We ran GW (G0W0 from PBEsol) on rhombohedral perovskite KNbO3 (-1% biaxial strain parallel to (0001)) and found that its computed band gap is 4.04 eV.

We ran PBEsol on GeSnSi4N8 in P1 (-1.2% uniaxial strain along [100]) and found that its energy relative to the unstrained cell is 1.908 meV/atom and its uniaxial stress, positive in tension is -4.610 GPa.

When NbTi2S6 in P-3m1 (at 3 GPa) is calculated with rev-vdW-DF2, the density of states within about 0.2 eV of the Fermi level is 0.366 states/eV per atom.

We ran PBE on SnSiGe2 in R3m, No. 160 (+2% biaxial strain parallel to (10-10)) and found that its density of states within about 0.2 eV of the Fermi level is 0.060 states/eV per atom.

We ran PBE on SnSrHf2O6 in Amm2, No. 38 (remark: doubtful: it includes the strain energy of another functional's geometry) and found that its formation energy is -2.96 eV per atom.

We ran LDA on FeS in P4/nmm, No. 129 (+1.6% (001) biaxial strain, out-of-plane dimension fixed) (remark: doubtful: differences from other cells or methods may come from unequal k-meshes, smearings or other settings) and found that its lowest optical phonon at the zone centre (negative if imaginary) is 256.8 cm⁻¹.

We ran PBE on GdInPb in P63/mmc, No. 194 (fixed GdAgPb cell) and found that its net magnetic moment is 2.32 μB per atom.

When Ba2SrTi3O9 in Amm2, No. 38 is calculated with PBE, the mean electron effective mass is 0.82 electron masses.

When NaFeMnO4 in Imma, No. 74 (under uniaxial strain of +1.5% in the [001] direction) is calculated with LAK, the largest spin moment on one atom is 4.116 μB.

When AlB3N4 in Pm (+2% uniaxial strain along [100], other dimensions held) is calculated with GLLB-SC, the hole mass (harmonic mean over directions) is 0.947 m_e.

When Rb2Sn2O3 in R-3m, No. 166 (+1% biaxial strain parallel to (0001)) is calculated with PBE, the lattice constant a is 6.300 Å, the lattice constant c is 15.30 Å, the density is 4.321 g/cm³, the mean distance to the nearest neighbour is 2.392 Å, the shortest distance from O to its first shell of neighbours is 2.092 Å and the longest distance from O to its first shell of neighbours is 2.092 Å. In experiments on unstrained Rb2Sn2O3 (R-3m), a = 6.086, c = 15.101 Å (diffraction).

We ran PBEsol on In4P3As in Cm and found that its volume is 26.0 Å³ per atom.

We ran LDA on Si2GeN4 in P21/m, No. 11 (under uniaxial strain of +1% in the [100] direction) and found that its longest distance from Ge to its first shell of neighbours is 1.845 Å and its mean transverse strain is -0.282 %.

We ran PBE on Sr2MnOsO6 in P4/mmm and found that its net magnetic moment is 0.27 μB per atom.

When monoclinic NiWO4 (under uniaxial strain of +2.4% in the [100] direction) is calculated with PBE, the lattice constant a is 4.725 Å, the lattice constant b is 5.662 Å, the lattice constant c is 4.940 Å, the density is 7.702 g/cm³, the mean distance to the nearest neighbour is 1.900 Å and the shortest distance from Ni to its first shell of neighbours is 2.054 Å. In experiments on NiWO4 (P2/c), a = 4.599, b = 5.661, c = 4.907 Å (powder, on the paper's own axes).

We ran GFN1-xTB (tight binding) on WS2 in Pnma, No. 62 and found that its density of states within about 0.4 eV of the Fermi level is 0.546 states/eV per atom and its energy relative to the P42/mnm structure is 94.40 meV/atom.

When LiCu3In2 in P-3m1 is calculated with PET-MAD-S 1.6 (machine-learned potential) (remark: without LO-TO splitting), the highest zone-center phonon frequency is 314 cm⁻¹.

When PbSi3CGe3 in Pmm2, No. 25 is calculated with PBE, the density of states within about 0.2 eV of the Fermi level is 0.201 states/eV per atom.

We ran MACE-MPA-0 (machine-learned potential) on WTiSi2 in P-6m2 and found that its formation energy is -0.22 eV per atom.

When ZnGeN2 in R3m, No. 160 is calculated with PBE+D3, the lowest optical phonon at the zone centre (negative if imaginary) is 117.2 cm⁻¹.

We ran PBE on Mg5Se4Te in I-4m2, No. 119 and found that its hole mass (harmonic mean over directions) is 0.738 m_e.

When palmierite-type Sr3V2O8 is calculated with WC, the volume is 13.9 Å³ per atom. Experimentally, Sr3V2O8 (R-3m) has a volume of 14.10 Å³/atom (diffraction).

When GeSi7 in Pmm2 (+1.5% shear strain between [100] and [010]) is calculated with HSE06, the computed band gap is 1.06 eV.

We ran PBEsol on MgZnO2 in P-6m2 (-1% biaxial strain in the (10-10) plane) and found that its volume is 11.1 Å³ per atom.

When WAs2 in I4/mmm, No. 139 is calculated with PBEsol, the density is 10.46 g/cm³, the mean distance to the nearest neighbour is 2.654 Å, the lattice constant a is 3.096 Å, the lattice constant c is 11.05 Å and the mean distance from the As site to its 10 nearest neighbours is 2.934 Å.

We ran PET-OMAD-S (machine-learned potential) on InGaAlAs3 in Cm (Cm order with 71% unlike pairs) and found that its volume is 24.5 Å³ per atom.

We ran LDA (VWN) on LaCoO3 in R-3c (remark: doubtful) and found that its density of states within about 0.2 eV of the Fermi level is 0.574 states/eV per atom.

When Li2PdAl in F-43m, No. 216 is calculated with vdW-DF2 (remark: without LO-TO splitting), the highest zone-center phonon frequency is 399 cm⁻¹.

We ran r2SCAN on GaAl3S4 in I-42m, No. 121 (pressurized to 5 GPa) and found that its density of states within about 0.2 eV of the Fermi level is 0.072 states/eV per atom.

When In2AlGaS6 in Cm, No. 8 is calculated with MACE-MPA-0+D3(BJ) (machine-learned potential) (remark: without LO-TO splitting), the highest zone-center phonon frequency is 365 cm⁻¹.

When a sheet of SnHfS4 (fixed SnPtS4 cell) is calculated with PBEsol (remark: doubtful: the gap is so narrow that the bands may be inverted), the hole mass (harmonic mean over directions) is 0.324 m_e.

When Pb2Zn2SSe3 in Pm, No. 6 is calculated with HSE06@PBE, the computed smallest direct gap is 1.659 eV.